DFT results

Al (aluminum), +1% uniaxial deformation along [110] / PET-MAD-S 1.6 (machine-learned potential) / energy difference ΔE with respect to the unstrained lattice 0.363 meV per atom / σ_uniaxial (tensile > 0) 0.809 GPa
MgBNi3 (space group Pm-3m), lattice fixed to that of MgCNi3 / LDA / magnetic moment per atom 0.00 μB per atom
3R-copper indium oxide / PBEsol (remark: without LO-TO splitting) / highest phonon wavenumber at q = 0 (without LO–TO splitting) 656 1/cm; vs experiment: highest zone-centre phonon = 678 cm⁻¹ (3-layer polytype, powder, Raman)
LiMgPtSn (space group F-43m) / LDA / formation energy per atom -0.71 eV atom⁻¹